Calculations on BaZnInGa<sub>2</sub> (Imm2) with DFT-LDA (remark: doubtful: it includes the strain energy of another functional's geometry) yield an E<sub>f</sub> of -0.40 eV per atom. With r²SCAN+rVV10, we obtain for the neutral point defect Vac<sub>Al</sub> (site 1 of 5) in InAl<sub>7</sub>N<sub>8</sub> (Cm) (32-atom cell, from the pure elements) (remark: doubtful: it includes the strain energy of another functional's geometry) a formation enthalpy of 9.07 eV. Calculations on the (001) surface of BaTiO3 (C2/m) (12.1 Å film) with hybrid DFT (HSE06) yield an ionization energy of 7.02 eV. With hybrid DFT (HSE06), we obtain for ScNiAl5 (P4/mmm) a D(E) averaged from about 0.4 eV below to about 0.4 eV above E<sub>F</sub> of 0.230 states/eV per atom. With r²SCAN+rVV10, we obtain for the neutral point defect Vac<sub>Rb</sub> in Rb<sub>2</sub>PbTe<sub>2</sub> (Ibam) (30-atom cell, from the pure elements) (remark: doubtful: it includes the strain energy of another functional's geometry) a formation enthalpy of 2.57 eV. Calculations on the neutral point defect Vac<sub>Au</sub> in NiAu<sub>3</sub>As<sub>8</sub> (R-3) (24-atom cell) with r²SCAN+SOC yield a D(E) averaged from about 0.4 eV below to about 0.4 eV above E<sub>F</sub> of 0.378 states/eV per atom. Calculations on S substituting for As in K4Na2AsBi (P-6m2) (1 in 4) with SOGGA (remark: doubtful) yield a net spin magnetisation per cell of 0.246 μB and a largest single-site spin moment (m<sub>max</sub>) of 0.008 μB. With HISS, we obtain for NbCr<sub>4</sub>Ga (F-43m) a D(E) averaged from about 0.4 eV below to about 0.4 eV above E<sub>F</sub> of 0.339 states/eV per atom. Calculations on a neutral Te-on-Ti antisite (7-fold site) in Ti3VTe6 (R-3) (30-atom cell) with DFT (PBEsol) yield a D(E) averaged from about 0.4 eV below to about 0.4 eV above E<sub>F</sub> of 0.689 states/eV per atom, a spin polarization near E<sub>F</sub> of 12.09 %, a net spin magnetisation per cell of 4.872 μB and a largest single-site spin moment (m<sub>max</sub>) of 1.657 μB. With r²SCAN+SOC, we obtain for the (010) surface of WMoGe4 (Cmmm) (4.1 Å film) an E<sub>surf</sub> of 1.53 J/m^2. Calculations on the neutral point defect Vac<sub>Pt</sub> (next to 6 Ir and 6 Pt) in Ir<sub>4</sub>Pt<sub>5</sub> (I4/mmm) (27-atom cell) with rev-vdW-DF2 yield a D(E) averaged from about 0.4 eV below to about 0.4 eV above E<sub>F</sub> of 1.307 states/eV per atom. Calculations on a (100)-oriented Cs<sub>2</sub>ZnSnTe<sub>4</sub> surface (I-42m) (4.5 Å film) with DFT (PBEsol) yield an ionization energy of 5.13 eV. With r²SCAN+D3(BJ), we obtain for a (100)-oriented Mg<sub>8</sub>Bi surface (I4/mmm) (9.7 Å film) a work function of 3.56 eV. Calculations on Sr4Pb4S4TeSe3 (R3m) with WC (remark: doubtful: it includes the strain energy of another functional's geometry) yield an E<sub>f</sub> of -1.40 eV per atom. Calculations on the (11-20) surface of LaIrAs2 (R-3m) (8.1 Å film) with DFT (PBEsol) yield an E<sub>surf</sub> of 1.23 J/m^2. Calculations on a (010)-oriented MgPb<sub>2</sub>SnSe<sub>4</sub> surface (C2/m) (10.4 Å film) with DFT (r2SCAN) yield an E<sub>vac</sub> − E<sub>CBM</sub> of 4.06 eV. Calculations on the (100) surface of Cu2GeSe2Te (Imm2) (8.1 Å film) with hybrid DFT (HSE06) (remark: doubtful: this k-mesh is coarse for a metal) yield an E<sub>vac</sub> − E<sub>CBM</sub> of 4.88 eV. With DFT (r2SCAN), we obtain for a (010)-oriented wolframite-type magnesium molybdate surface (17.1 Å film) a calculated lowest direct band-gap energy E<sub>dir</sub> of 3.037 eV. In experiments on bulk MgMoO4 (C2/m), the band gap is 4.97 eV (single crystal, optical absorption edge). Calculations on the neutral point defect Cs<sub>i</sub> in Cs<sub>2</sub>AgAs (Cmcm) (32-atom cell, from the pure elements) with DFT (r2SCAN) (remark: doubtful) yield a formation enthalpy of 2.36 eV. Calculations on the point defect As<sub>Se</sub> (site 2 of 4) in Ta<sub>2</sub>WSe<sub>4</sub>Te<sub>2</sub> (P3m1) (1 in 16) with r²SCAN+SOC (remark: doubtful: the cell's symmetry or starting geometry may have kept it from a lower structure) yield a D(E) averaged from about 0.4 eV below to about 0.4 eV above E<sub>F</sub> of 0.495 states/eV per atom. With DFT (r2SCAN), we obtain for the point defect Hf<sub>Al</sub> in inverse Heusler Mn<sub>2</sub>CoAl (1 in 8) a calculated gap between the highest occupied and lowest unoccupied levels of 0.000 eV. Calculations on Sc<sub>2</sub>PdAg (P4/mmm) with PET-MAD-S 1.6 (machine-learned potential) yield an atomic volume of 18.9 Å³/atom. With DFT (r2SCAN), we obtain for a (110)-oriented LaYAgCu surface (F-43m) (7.6 Å film) a D(E) averaged from about 0.2 eV below to about 0.2 eV above E<sub>F</sub> of 0.975 states/eV per atom. Calculations on the point defect Zr<sub>Ta</sub> (site 3 of 4) in Ta<sub>2</sub>WAlC<sub>2</sub> (P3m1) (1 in 16) with DFT (r2SCAN) (remark: doubtful: the cells may differ in a second way, such as a distortion that only some of them made, so their differences needn't come from the stated change) yield a D(E) averaged from about 0.4 eV below to about 0.4 eV above E<sub>F</sub> of 0.323 states/eV per atom. With hybrid DFT (HSE06), we obtain for barium chromate(V) (R-3m) a D(E) averaged from about 0.4 eV below to about 0.4 eV above E<sub>F</sub> of 0.344 states/eV per atom, a spin polarization near E<sub>F</sub> of 100 % and a largest single-site spin moment (m<sub>max</sub>) of 0.876 μB. Calculations on a (001)-oriented VGa<sub>2</sub>Al<sub>8</sub> surface (P-1) (13.9 Å film) with hybrid DFT (HSE06) yield a work function of 4.25 eV. With PET-OMat-S (machine-learned potential), we obtain for Ru substituting for Sb in In4N2PSb (Amm2) (1 in 4) a substitution energy E<sub>sub</sub> of 0.12 eV. With DFT-LDA, we obtain for Hg<sub>2</sub>ZnCdS<sub>4</sub> (Cm) (remark: doubtful: it includes the strain energy of another functional's geometry) an E<sub>f</sub> of -0.49 eV per atom. With r²SCAN+rVV10, we obtain for a (100)-oriented CaNi<sub>2</sub>SiAs surface (I4mm) (7.9 Å film) a work function of 4.20 eV. Calculations on CaMgSi<sub>2</sub>P<sub>4</sub> (I-4) with DFT-LDA yield a hole effective mass m<sub>h</sub>* harmonically averaged over directions of 0.484 m_e. With DFT-LDA, we obtain for CdRh<sub>2</sub>O<sub>4</sub> (Fd-3m) a calculated largest eigenvalue gap in the neighborhood of the Fermi level of 0.643 eV and a calculated gap between the highest occupied and lowest unoccupied levels of 0.643 eV. Calculations on SrCa<sub>3</sub>Ge<sub>2</sub>S<sub>8</sub> (C2) with PET-OMat-S (machine-learned potential) yield a bulk modulus B of 42 GPa.